Computed values

Fe6Zn [R-3m, #166]; r2SCAN; V/N 12.3 Å3/atom
La15Ni8O32 [Cm, #8]; r2SCAN; ΔH_f -2.89 eV per atom
Ca3GeS [Cmcm, #63]; r2SCAN+rVV10; ΔH_f -1.30 eV per atom
Cs4PH2I3 [Fmm2]; HSE06; calculated direct band gap 3.19 eV
BaMn3Se4 [Cm, #8]; r2SCAN; largest local moment 4.25 Bohr magnetons; saturation magnetization 0.00 T; ferromagnetic stabilization energy relative to the lowest competing magnetic order -130 meV per magnetic atom
RuSnSi2As5 [Cmce]; r2SCAN+rVV10; net magnetic moment μ 0.00 μB per atom
GdFeO3-type BiRhO3; HSE06; calculated direct band gap 1.98 eV
(100)-oriented beta-sodium metaaluminate surface; r2SCAN+rVV10; surface energy σ 1.52 J/m²
AlNbN2 [P63/mmc]; r2SCAN; B_0 307 GPa
Cu2ZnMn(AsO4)2 [Pmma, #51]; r2SCAN+U; shear modulus G 44 GPa; E 119 GPa
GaSnTaS5 [P-1, #2]; r2SCAN+rVV10; ΔH_f -0.83 eV per atom
(0001)-oriented MgBe4CN2 surface [R-3m, #166]; r2SCAN; surface energy σ 1.49 J/m²
Ta3N2 [P31m, #157]; r2SCAN; mass per unit volume 15.46 g/cm^3; energy relative to competing phases 50 meV atom⁻¹; cohesive energy 7.80 eV per atom; Fermi-level density of states 0.29 per eV per atom
Cr2IrSe5 [Pnma, #62]; r2SCAN+rVV10; ΔH_f -0.62 eV per atom
MnInO2(BO3) [P21/c, #14]; r2SCAN+U (remark: the magnetic order is undecided); largest local moment 2.62 Bohr magnetons; saturation magnetization 0.44 T; ferromagnetic stabilization energy relative to the lowest competing magnetic order 0.0 meV per magnetic atom
copper oxysulfate [Fddd, #70]; r2SCAN+U; largest local moment 0.70 Bohr magnetons; saturation magnetization 0.00 T; ferromagnetic stabilization energy relative to the lowest competing magnetic order -10.5 meV per magnetic atom; vs experiment: Cu2O(SO4) (monoclinic dolerophanite, C2/m): ordered moment 0.86 μB (for Cu, 1.5 K, neutron powder diffraction); CuS0.5O2.5 (alloy, C2/m): saturation moment per atom 0.0575 μB (along b, 1.5 K, neutron diffraction)
CuNiFeKrS4 [C2/m, #12]; r2SCAN+rVV10; mass per unit volume 4.09 g/cm^3; energy relative to competing phases 88 meV atom⁻¹; cohesive energy 3.65 eV per atom; Fermi-level density of states 0.33 per eV per atom
Nd2Tb4O8(O2) [P2/m, #10]; r2SCAN; ΔH_f -3.53 eV per atom
defect stannite ZnIn2Se4 [I-42m]; r2SCAN+rVV10; V/N 26.9 Å3/atom; vs experiment: ZnIn2Se4 (I-4): volume 26.60 Å³/atom (diffraction)
(103)-oriented NaMn2NS surface [P4mm, #99]; r2SCAN (remark: may be polar); surface energy σ 0.67 J/m²
Mn3GaN [Pm-3m]; r2SCAN; shear modulus G 68 GPa; E 168 GPa
ZrTi2O5 [P21/c, #14]; r2SCAN+U; net magnetic moment μ 0.00 μB per atom
TaO2 [Fm-3m]; r2SCAN; mass per unit volume 11.44 g/cm^3; energy relative to competing phases 297 meV atom⁻¹; cohesive energy 7.14 eV per atom; Fermi-level density of states 0.47 per eV per atom; vs experiment: TaO2 (phase not stated): density 10 g/cm³ (tetragonal)
Mn2Ru2Al [I4/mmm, #139]; r2SCAN; V/N 13.6 Å3/atom